Simulation summary

rVV10 gives AuAlF$_5$ [P4/n, tetragonal] an elastic constant C11 of 13.57 GPa, an elastic constant C12 of 26.53 GPa, an elastic constant C13 of 5.40 GPa, an elastic constant C33 of 150.9 GPa and an elastic constant C44 of 5.98 GPa. r2SCAN+D3(BJ)-ATM gives Mg$_2$La$_2$Sb$_2$C [I4/mmm, tetragonal] a density of states within about 0.2 eV of the Fermi level of 0.131 states/eV per atom. HSE06 hybrid DFT predicts that strontium hafnate [Cmcm, orthorhombic] (-2% uniaxial strain along [100]) has a theoretical smallest direct gap of 4.908 eV, an energy relative to the unstrained cell of 2.339 meV/atom and a uniaxial stress, positive in tension of -1.686 GPa. Experiment gives SrHfO3 (Pnma) a band gap of 6.1 eV (film, spectroscopic ellipsometry). v2-sregTM gives VIr$_4$Pd$_3$ [I4/mmm, tetragonal] (on the lattice of VIr4Ni3) a density of states within about 0.2 eV of the Fermi level of 0.771 states/eV per atom.